* rhombohedral H4GeNCl3 [#146]: SevenNet-0+D3(BJ) (machine-learned potential) volume per atom 17 Å³ per atom
* orthorhombic Ti5CrMn6 [#71], at 5 GPa: CHGNet 0.3.0 (machine-learned potential) volume per atom 13 Å³ per atom
* Aurivillius-phase BaBi2Nb2O9: TASK effective mass of electrons 0.48 m₀
* rhombohedral LaAlP2O6 [#166], at 5 GPa: PBEsol (remark: doubtful) effective mass of electrons 3.78 m₀
* cubic CaPd5 [#216]: mBEEF (remark: doubtful: it includes the strain energy of another functional's geometry) E_form -0.4 eV/atom
* 6H-ZnS [P63mc], +1.5% uniaxial strain along [11-20]: r2SCAN hole conductivity effective mass (directional harmonic mean) 0.443 m₀, ΔE vs. the undeformed cell 1.265 meV atom⁻¹, uniaxial normal stress (compression negative) 1.478 GPa; vs experiment: unstrained ZnS (phase not stated): hole mass 0.57 m_e (weighted average)
* AgGaSe2 [P42/m]: OFR2 volume per atom 30 Å³ per atom; vs experiment: AgGaSe2 (I-42d): volume 24.26 Å³/atom (diffraction)
* LiSc4Ru2 [R-3m]: WC DOS near E_F (about ±0.2 eV) 0.691 states/eV per atom
* orthorhombic In2W3O12, +1.5% biaxial strain in the (001) plane: PBEsol softest optical mode frequency at q = 0 (negative if unstable) 29.16 cm^-1
* Ba2HfGeO6 [P4/mmm]: PBEsol hole conductivity effective mass (directional harmonic mean) 1.330 m₀, median ħω of optical transitions 8.839 eV
* trigonal SbBr3 [#162]: r²SCAN+rVV10 single-crystal elastic constant C33 19.00 GPa, single-crystal elastic constant C44 4.24 GPa, Voigt-Reuss-Hill Poisson ratio ν_VRH 0.281
* tetragonal SrAg4 [#139], +1.6% biaxial strain in the (100) plane: r2SCAN volume per atom 23 Å³ per atom